Simulation summary

C3 Mo8 P1 (space group P422)
functional: mBEEF
density of states within about 0.4 eV of the Fermi level: 0.640 states/eV per atom

TiCr2 (space group Fd-3m), Sb substituting for Ti, 25% Sb
functional: PBEsol+DMFT
largest lasting moment of a d shell in the paramagnet: 0.154 μB
largest instantaneous moment of a d shell: 1.977 μB

(001) Cu2 Ni1 Sn4 surface (space group C2/m), d_slab = 15.4 Å
functional: DFT-PBEsol
surface energy: 0.79 J/m2

Ag1 Al1 S1 Te1 (space group I212121)
functional: DFT-PBEsol
formation energy: -0.49 eV/atom

MoSSe (space group Pmma), neutral S-on-Se antisite, 24-atom cell
functional: r²SCAN+D3(BJ)
calculated widest gap near the Fermi level: 0.904 eV
calculated gap between filled and empty levels: 0.904 eV
expt.: MoSSe (P3m1): optical gap = 1.78 eV (film, 1 layer, 0 K, photoluminescence of the neutral exciton)

Ca1 Ir1 O3 (space group P6322), point defect Cr_Ir, substituted fraction x = 1/6
functional: DFT (LDA)
remark: doubtful: it includes the strain energy of another functional's geometry
substitution energy: -4.06 eV

Pb1 Se1 Te1 Zn1 (space group P3m1), free-standing 2D crystal, 2 layers thick
functional: SOGGA
remark: doubtful
ionization energy: 5.36 eV

Ca1 Cu1 F5 (space group C2/c)
functional: DFT-PBEsol
remark: not the ground state; doubtful: the moment doesn't fit the electron count, so bands are partly filled on this k-mesh
density of states within about 0.4 eV of the Fermi level: 0.294 states/eV per atom
spin polarisation near the Fermi level: 51.27 %
largest spin moment on one atom: 0.697 μB

GaAlSb2 (space group I-42d), (110) surface, 8.7 Å film
functional: DFT-PBEsol
ionization energy: 4.71 eV

V2MnBr6 (space group C2/m), neutral Br vacancy (next to 1 Mn and 2 V), 27-atom cell, from the pure elements
functional: rVV10
remark: not the ground state
formation energy: 3.94 eV

WMoSe4 (space group R3m), neutral W-on-Mo antisite, 24-atom cell, from the pure elements
functional: DFT (LDA)
remark: doubtful: it includes the strain energy of another functional's geometry
formation energy: 0.47 eV

S1 Sn1 (space group P4/nmm)
functional: DFT-PBEsol
volume: 23.7 Å³/atom
expt.: S1 Sn1 (Pnma): volume = 24.31 Å³/atom (diffraction)

(001) Nb1 Sn2 surface (space group I4/mmm), d_slab = 9.3 Å
functional: DFT-r2SCAN
surface energy: 1.03 J/m2

Cd3 S1 Te3 Zn1 (space group Amm2), point defect V_Te (q = 0) (next to 4 Cd), 32-site supercell
functional: DFT-HSE06
mean outward shift of the defect site's first shell of neighbours: -0.486 Å
largest shift of a host atom: 0.868 Å

Mn3Fe2Co (space group Cmm2), (010) surface, 3.9 Å film
functional: DFT-PBEsol
remark: doubtful
net magnetic moment: 1.20 μB/atom

Mo1 Pd1 Ti2 (space group P4/mmm), point defect Cr_Mo, substituted fraction x = 1/8
functional: MS0
remark: doubtful: it includes the strain energy of another functional's geometry
substitution energy: 0.54 eV

VFe2S4 (space group Pm)
functional: DFT-r2SCAN
formation energy: -0.55 eV/atom

Al2 As7 Ga5 In1 Sb1 (space group Pm)
functional: DFT-HSE06
remark: doubtful: it includes the strain energy of another functional's geometry
energy of mixing from In3Ga5As7Sb and Al3Ga5As7Sb in the Pm structure: 5.985 meV/atom

(11-20) rhombohedral perovskite LaNiO3 surface, d_slab = 10.8 Å
functional: AM05
remark: doubtful: it includes the strain energy of another functional's geometry
surface energy: 1.27 J/m2

Al1 Cu1 Ni1 Zr1 (space group F-43m)
functional: DFT-r2SCAN
density of states within about 0.2 eV of the Fermi level: 0.421 states/eV per atom
mean Fermi velocity: 3.895 10⁵ m/s

(101) O2 Tb2 Te1 surface (space group I4/mmm), d_slab = 3.7 Å
functional: HSE03
calculated band gap: 2.17 eV

Na2CdSiSe4 (space group I-42m), (100) surface, 11.2 Å film
functional: PET-MAD-S 1.6 (machine-learned potential)
surface energy: 0.24 J/m2

Ag1 Au4 Ba2 Sb3 (space group C222)
functional: DFT-r2SCAN
lattice constant a: 6.833 Å
lattice constant b: 6.871 Å
lattice constant c: 11.09 Å

Be1 Cl3 Rb1 (space group Cmc21), point defect H_i (q = 0), 30-site supercell
functional: CAM-B3LYP
calculated widest gap near the Fermi level: 7.036 eV
calculated gap between filled and empty levels: 7.036 eV
net spin moment of the cell: 1 μB
largest spin moment on one atom: 0.351 μB